Cu2InGaTe4 (I-4)
functional: r2SCAN
volume per atom: 28.8 Å^3/atom

SrSn3S4 (R-3m)
functional: HSEsol
volume per atom: 24.7 Å^3/atom

rock-salt indium(III) arsenide (Fm-3m)
functional: r2SCAN
volume per atom: 23.0 Å^3/atom
measured: InAs (F-43m): volume = 27.79 Å³/atom (diffraction)

Gd3InO6 (Ia-3)
functional: r2SCAN
volume per atom: 15.1 Å^3/atom

K2Si4O9 (P-1)
functional: r2SCAN
volume per atom: 15.8 Å^3/atom
measured: K2Si4O9 (P63/m): volume = 12.00 Å³/atom (diffraction)

Ta3AlC2 MAX phase
functional: rev-vdW-DF2
volume per atom: 13.2 Å^3/atom
measured: volume = 13.18 Å³/atom (293 K, diffraction)

Ba3ThSe7 (Imm2)
functional: r2SCAN+rVV10
volume per atom: 31.5 Å^3/atom

LaSnSbO6 (P312)
functional: r2SCAN
volume per atom: 14.3 Å^3/atom

Ta5W3 (P4/mmm)
functional: r2SCAN
volume per atom: 17.1 Å^3/atom

PmHg2Te (Cmcm)
functional: r2SCAN+rVV10
volume per atom: 27.0 Å^3/atom

YRh2Si (P63/mmc)
functional: r2SCAN
volume per atom: 16.5 Å^3/atom

SrZnF4 (C2/c)
functional: HSE06
volume per atom: 14.2 Å^3/atom
measured: SrZnF4 (I41/a): volume = 14.42 Å³/atom (diffraction)

Ga3AlSb4 (P-43m)
functional: HSE06
volume per atom: 29.0 Å^3/atom

Y2Ni2Ga (Immm)
functional: r2SCAN
volume per atom: 18.4 Å^3/atom

MgCdSe2 (I-42d)
functional: r2SCAN+rVV10
volume per atom: 27.2 Å^3/atom

NbSe4 (P-1)
functional: r2SCAN+rVV10
volume per atom: 24.8 Å^3/atom